With PBEsol+D3(BJ), we obtain for Cs2MgSi (space group Cmcm) (remark: doubtful: it includes the strain energy of another functional's geometry) a formation energy of 0.03 eV/atom.
Calculations on Sc6Ru4CuAu (space group I4/mmm) (+3% shear, axes [100] and [001]) with MACE-MPA-0 (machine-learned potential) yield an energy relative to the unstrained cell of 2.219 meV/atom and a shear stress of 1.384 GPa.
With TM, we obtain for Y2MnZrS6 (space group R3) a hole mass (harmonic mean over directions) of 1.100 m_e and a largest spin moment on one atom of 4.332 μB.
Calculations on wurtzite AlSb with AM05 yield a volume of 29.7 Å³/atom. Measurements on AlSb (F-43m) find a volume of 28.86 Å³/atom (diffraction).